Computed values

| Compound | Space group | Case | observed | Functional | Remark | Result |
|---|---|---|---|---|---|---|
| tetragonal GaCu3Ti2 | P4/mmm | - | - | rVV10 | - | formation energy -0.1 eV/atom |
| rhombohedral CuAgF6 | R-3 | +2.4% (11-20) biaxial strain | - | r2SCAN+D4 | - | net magnetic moment 0.0 μB/atom |
| tetragonal AuCoBa2N | P4/mmm | pressure: 4.5 GPa | - | GGA-PBEsol | - | density of states within about 0.2 eV of the Fermi level 0.426 states/eV per atom |
| rhombohedral IrRbS2 | R-3m | - | - | optB88-vdW | - | mean electron effective mass 0.38 m_e |
| tetragonal ZrHfGe2O8 | I-4m2 | +0.8% (100) biaxial strain | - | PET-MAD-S 1.6 (machine-learned potential) | - | mean lattice thermal conductivity at 300 K 11.12 W/(m K); lattice thermal conductivity across the c axis at 300 K 10.39 W/(m K); lattice thermal conductivity along the c axis at 300 K 12.57 W/(m K); mean lattice thermal conductivity at 300 K with a single isotope of each element 11.23 W/(m K) |
| rhombohedral AlGaN2 | R3m | - | - | GGA-PBEsol | - | lowest optical phonon at the zone centre (negative if imaginary) 112.9 cm⁻¹ |
| Ta6TeS3 | Amm2 | - | - | vdW-DF-cx | doubtful: it includes the strain energy of another functional's geometry | energy of mixing from Ta3Te2 and Ta3S2 in the I4/mmm structure -0.363 meV/atom |
| Zr4N2AsSb | P-6m2 | - | - | HSE03 | - | calculated band gap 0.0 eV |
| tetragonal Al2Mn3Fe | P4/mmm | - | - | MACE-MPA-0 (machine-learned potential) | - | highest zone-centre vibration of the computed cell 302.3 cm⁻¹ |
| orthorhombic YLa3As4 | Cmmm | - | - | GGA-PBEsol | - | elastic Debye temperature 294.7 K |
| α-N | Pa-3 | pressure: 2 GPa | N2 (Pa-3): optical gap 8.5 eV (film, 6 K, VUV absorption) | LDA | - | calculated smallest direct gap 6.482 eV |
| tetragonal Cu2BaO2 | I4_1/amd | pressure: 6 GPa | - | r²SCAN | - | mean lattice thermal conductivity at 300 K 3.534 W/(m K); lattice thermal conductivity across the c axis at 300 K 3.910 W/(m K); lattice thermal conductivity along the c axis at 300 K 2.783 W/(m K); mean lattice thermal conductivity at 300 K with a single isotope of each element 3.553 W/(m K) |
| Ga2Al2BP5 | R3m | +0.5% biaxial strain in the (10-10) plane | - | HSEsol | - | calculated band gap 1.6 eV |
| tetragonal ZnZrMg | P4/nmm | - | - | HISS+SOC | - | volume 20 Å³/atom |
| cubic ReSSe | F-43m | - | - | rev-vdW-DF2 | - | volume 19 Å³/atom |
| orthorhombic V2Na2Br5Cl | Amm2 | - | - | GGA-PBEsol | not the ground state | formation energy -1.1 eV/atom |
| full-Heusler AlCo2Mn | - | -1.2% (111) biaxial strain | - | CHGNet 0.3.0 (machine-learned potential) | - | energy relative to the unstrained cell 3.389 meV/atom; mean in-plane stress, positive in tension -3.895 GPa |
| tetragonal Rb2SeO2F4 | I4/mmm | - | - | GGA-PBEsol | - | bulk modulus 18 GPa |
| monoclinic BiAs2PS6 | Pm | - | - | HSE06+D3(BJ) | - | calculated band gap 1.3 eV |
| Zr4Pt3NiGe4 | R3m | - | - | GGA-PBEsol | - | volume 19 Å³/atom |
| tetragonal Pt6TiAl | P4/mmm | - | - | GGA-PBEsol | - | bulk modulus 260 GPa |
| monoclinic Al3GaPN2As | Pm | - | - | GGA-PBEsol | - | highest zone-centre vibration of the computed cell 682.2 cm⁻¹; energy of mixing from GaAl3N3As and GaAl3P3As in the Pm structure 5.543 meV/atom |
| tetragonal Au3K2Cs | P4/mmm | - | - | GGA-PBEsol | - | bulk modulus 18 GPa |
| orthorhombic SnKH | Ama2 | - | - | N12-SX | - | calculated smallest direct gap 0.966 eV |